First-principles data

We ran PBEsol on trigonal Al2 Ga1 In1 N4 (P3m1, no. 156) and found that its ΔE_f is -0.83 eV/atom.

When rhombohedral Pt1 S8 Zr3 (R-3m, no. 166) is calculated with GFN1-xTB (tight binding), the calculated electronic band gap is 0.60 eV.

We ran PBEsol on a sheet of SnPt4Se10 (+3% biaxial strain in its plane) and found that its CBM depth below vacuum is 4.52 eV.

When tetragonal Al1 Ga1 N3 Sc1 (I4mm, no. 107) is calculated with SevenNet-l3i5 (machine-learned potential), the volume is 10.0 Å³ per atom.

When monoclinic Nb2 S5 Se2 Te1 W2 (Pm, no. 6) (sheared by +2.25% between the [010] and [100] axes) is calculated with PBE, the electronic density of states near the Fermi level (within about 0.4 eV) is 0.338 states/eV per atom.

When rhombohedral Ge1 Mg2 O6 Ti1 (R3, no. 146) (uniaxial strain ε = -1.6% along [0001]) is calculated with SCAN (remark: doubtful), the hole eff. mass (directional harmonic avg.) is 1.325 mₑ.

We ran LDA on tetragonal strontium titanate (I4/mcm, no. 140) ((001) in-plane biaxial strain of -1%) and found that its volume is 11.3 Å³ per atom. When unstrained SrTiO3 (I4/mcm) is measured, the volume is 11.84 Å³/atom (diffraction).

When rhombohedral germanium monosulfide (GeS) (R3m, no. 160) is calculated with MACE-MPA-0 (machine-learned potential), the volume is 21.0 Å³ per atom. In experiments on GeS (Pnma), the volume is 20.48 Å³/atom (diffraction).

When tetragonal In1 N2 Sc1 (P4/mmm, no. 123) is calculated with PET-MAD-S 1.6 (machine-learned potential), the stiffness matrix element C44 is 134.4 GPa, the Poisson's ratio (Voigt–Reuss–Hill average) is 0.235, the polycrystalline longitudinal sound velocity is 7.459 km/s, the v_t (polycrystal) is 4.387 km/s and the Θ_D (elastic) is 632.6 K.

When tetragonal Bi1 Ga4 Sb3 (P-4m2, no. 115) is calculated with PBE, the lattice constant a is 4.440 Å, the c-axis length is 12.50 Å, the volumetric mass density is 5.751 g/cc, the average nearest-neighbor distance ⟨d_NN⟩ is 2.708 Å and the shortest interatomic distance involving Bi is 2.756 Å.

We ran PBEsol+D3(BJ) on orthorhombic Al1 As3 Ga2 (Imm2, no. 44) ((001) in-plane biaxial strain of -2%) and found that its hole eff. mass (directional harmonic avg.) is 0.149 mₑ, its strain energy is 6.679 meV per atom and its mean in-plane stress σ_∥ (positive = tensile) is -2.432 GPa.

We ran MACE-MPA-0 (machine-learned potential) on hexagonal Cu1 In2 Ni3 (P-6m2, no. 187) (remark: without LO-TO splitting) and found that its ω_max(Γ) is 224 1/cm.

We ran r2SCAN on Pb2SSe (P4/mmm) and found that its ΔE_f is -0.67 eV/atom.

When cubic Mg1 O8 Pb1 Pt6 (Pm-3, no. 200) is calculated with PBE, the ΔE_f is -0.69 eV/atom.

When half-Heusler lithium zinc phosphide ((001) in-plane biaxial strain of -1%) is calculated with PBE, the volume is 15.5 Å³ per atom. As measured, unstrained LiZnP (F-43m) has a volume of 16.08 Å³/atom (diffraction).

When trigonal N1 Ta1 V1 (P3m1, no. 156) (in the TaNbN lattice) is calculated with r2SCAN, the calculated electronic band gap is 0.00 eV.